crystal, space group, case, method, remark, result, experiment
Pd3Cu3Sb2, Pmm2, on the lattice of Ag3Cu3Sb2, DFT-LDA, -, mean nearest-neighbour distance 2.641 angstrom; average first-shell bond length around the Pd site 2.839 angstrom, -
hexagonal BaZrAg2Pb2, P-62m, under an applied pressure of 2 GPa, r2SCAN+rVV10, -, V/N 24.8 Å³ per atom, -
Hg3SeTe2, P3m1, "-3.6% uniaxial strain along [0001], other dimensions held", GGA-PBEsol, -, "elastic strain energy 10.51 meV per atom; σ (uniaxial, tension positive) -2.696 GPa", -
tetragonal KLaZr2O6, P4/mmm, -, PW91, doubtful: it includes the strain energy of another functional's geometry, ΔE_f -3.26 eV atom⁻¹, -
cubic PbHfO3, -, relaxed from Pmmm, GGA-PBE, -, energy per atom referenced to the Pm-3m structure 0.00 meV per atom, -
AlN, -, with the lattice vectors of GaN, GGA-PBEsol, -, computed E_g^dir 3.459 eV, "unstrained AlN (wurtzite, P63mc): band gap = 6.2 eV (300 K, direct)"
hexagonal VReSe4, P-6m2, -, GGA-PBE, -, N(E) within ~0.2 eV of E_F 0.824 states/eV per atom; spin polarisation in the vicinity of the Fermi level -7.52 %; largest local spin magnetic moment μ_spin 0.422 μ_B, -
LaTiAl2O6, P-3m1, -, SevenNet-0 (machine-learned potential), -, bulk elastic modulus 158 GPa, -
WMo2N3, C2/m, -, PET-MAD-S 1.6 (machine-learned potential), without LO-TO splitting, maximum zone-center phonon frequency (no LO-TO splitting) 604 cm^-1, -
Bi2ScAlO6, P4/mmm, -, LAK, -, computed E_g^dir 1.842 eV, -
trigonal InScAlN3, P3m1, -, GGA-PBEsol, -, mass per unit volume 4.739 g/cc; mean nearest-neighbour distance 2.000 angstrom; lattice constant a 3.386 angstrom; lattice parameter c 16.15 angstrom; avg. NN distance at the Sc site (4 neighbors) 2.066 angstrom, -
monoclinic Ge4SSeTe2, Pm, -, SCAN, -, m_h* (harmonic average over directions) 0.205 mₑ, -
tetragonal Ba2LiGaO4, P4/mmm, -, SevenNet-0 (machine-learned potential), -, elastic stiffness constant C44 21.39 GPa; isotropic Poisson ratio (VRH) 0.308; aggregate compressional wave velocity V_P 4.768 km/s; polycrystalline transverse sound velocity 2.510 km/s; Θ_D (elastic) 328.2 K, -
HfSi2N4, Imma, -, r²SCAN, doubtful, m_h* (harmonic average over directions) 0.692 mₑ, -
rhombohedral In2Al2PAs3, R3m, -, GGA-PBEsol, -, V/N 24.8 Å³ per atom, -
monoclinic Na4RuIrO6, C2, -, HSE06@PBE, -, total magnetic moment per atom 0.25 μ_B/atom, -
monoclinic ScB2N3, C2/m, -, r2SCAN+rVV10, -, avg. NN distance at the Sc site (3 neighbors) 2.033 angstrom, -
galena (PbS), -, -, GGA-PBE, -, bulk elastic modulus 53 GPa, "bulk modulus = 58.6 GPa (galena, 298 K, adiabatic, from single-crystal constants)"
orthorhombic AuHgGe8, C222, -, r²SCAN, -, computed band gap 0.00 eV, -
TiCl2, -, "isolated sheet, with the lattice vectors of TiS2", r²SCAN, -, work function φ 3.92 eV, -
paraelectric LiNbO3, R-3c, -, GGA-PBEsol, -, computed band gap 2.55 eV, "LiNbO3 (R3c): band gap = 3.76 eV (powder, diffuse reflectance)"
monoclinic IrNi3Si4, Pm, -, GFN1-xTB (tight binding), doubtful: it relaxed to a cell whose proportions differ from the given one's by over 8%, bulk elastic modulus 111 GPa, -
tetragonal Ba2SnGeF8, P4mm, -, rVV10, -, V/N 16.7 Å³ per atom, -
monoclinic Cs2Ge2Br3I3, Cm, -, GGA-PBEsol, -, computed E_g^dir 0.470 eV, -